1. Kr in P63/mmc, at 4 GPa: rev-vdW-DF2 volume 32.0 Å3/atom
2. CaSnCl4 in C2/m, +3.6% biaxial strain in the (100) plane: rev-vdW-DF2 volume 29.3 Å3/atom
3. Zn3Mg4O7 in #166, at 4 GPa: r²SCAN volume 9.3 Å3/atom
4. Hf2CAs in #194, biaxially strained by -2% in the (0001) plane: GGA-PBEsol volume 15.2 Å3/atom
5. MnCo2InN in P4/mmm, -0.8% uniaxial strain along [001]: MACE-MPA-0 (machine-learned potential) volume 11.7 Å3/atom
6. Zn4SeSTe2 in #39: HSE volume 25.0 Å3/atom
7. ilmenite-type MgGeO3 in #148, +0.5% uniaxial deformation along [0001]: HSE volume 9.7 Å3/atom [expt.: unstrained MgGeO3 (R-3): volume = 9.67 Å³/atom (diffraction)]
8. Pt5Se6Te4 in #164, -0.75% uniaxial deformation along [1-100]: r²SCAN+D3(BJ) volume 22.2 Å3/atom
9. Ru3OsTe4Se4 in C2/m, +1.5% uniaxial strain along [100]: MACE-MPA-0 (machine-learned potential) volume 21.5 Å3/atom
10. Cu4Ti3 in #139: SevenNet-l3i5 (machine-learned potential) volume 14.0 Å3/atom [expt.: volume = 13.86 Å³/atom (diffraction)]
11. RbTlP in C2/m: DFT-LDA volume 28.1 Å3/atom
12. Cu8Pd in #139, -1.2% uniaxial deformation along [001]: MEAM (force field) volume 11.9 Å3/atom
13. In3Al2P2Sb3 in R3m: MACE-MPA-0 (machine-learned potential) volume 29.5 Å3/atom
14. Ga2CdPtBa in #119, -1.5% uniaxial deformation along [110]: GGA-PBEsol volume 22.2 Å3/atom
15. Mo2Hf3Se9Te in #156, at 2 GPa: rVV10 volume 23.2 Å3/atom
16. Y4BSeS2 in Cmmm: GGA-PBEsol volume 20.7 Å3/atom
17. Al5Co4Mn in #123, +0.75% uniaxial deformation along [100]: GGA-PBEsol volume 11.5 Å3/atom
18. NiPtFe6 in #225: EAM (force field) volume 11.7 Å3/atom
19. SnCr2NiO6 in #146, biaxially strained by +0.75% in the (11-20) plane: GGA-PBEsol volume 10.3 Å3/atom
20. MoTi4GeSi2 in #44: r²SCAN volume 15.1 Å3/atom
21. NiGe3S2Te2 in R-3m: r²SCAN volume 20.5 Å3/atom
22. anti-K2NiF4-type Ca4As2O: MACE-MPA-0 (machine-learned potential) volume 23.3 Å3/atom
23. AuNi2Ti in #123: GGA-PBEsol volume 13.1 Å3/atom
24. Cd2NF in I41/amd: SevenNet-l3i5 (machine-learned potential) volume 15.6 Å3/atom
25. MgCd3SSe3 in P3m1, -3% biaxial strain in the (0001) plane: r²SCAN+rVV10 volume 26.1 Å3/atom
26. Al3Ni2Ce in #191: DFT-LDA volume 15.4 Å3/atom
27. MoS3 in P-421m: WC volume 25.2 Å3/atom
28. Sn5PbTe6 in #12: WC volume 32.0 Å3/atom
29. Ni2HfSi2 in #139, +1% uniaxial deformation along [110]: r²SCAN volume 13.4 Å3/atom
30. WMoNb2S8 in #25: rVV10 volume 19.3 Å3/atom
31. Au5Ru in #12: GGA-PBEsol volume 16.4 Å3/atom
32. Ga2Al3NSb4 in R3m: SevenNet-l3i5 (machine-learned potential) volume 25.4 Å3/atom